Ba3 Ga2 Ge2 in Immm, orthorhombic (-2.4% equibiaxial strain in (001)) was studied in r2SCAN meta-GGA, where its volume equals 30.2 Å³ per atom. C<sub>3</sub>H<sub>12</sub>AlN in R3m, rhombohedral (+1.2% equibiaxial strain in (11-20)) was studied in DFT-LDA, where its volume equals 8.4 Å³ per atom. Au2 In4 Sb1 in I4mm, tetragonal was studied in r2SCAN meta-GGA, where its volume equals 23.4 Å³ per atom. zinc orthosilicate-V (-3% equibiaxial strain in (001)) was studied in rigid-ion Morse (force field), where its volume equals 9.3 Å³ per atom. In experiments on unstrained Zn2SiO4 (Imma), the volume is 9.90 Å³/atom (diffraction).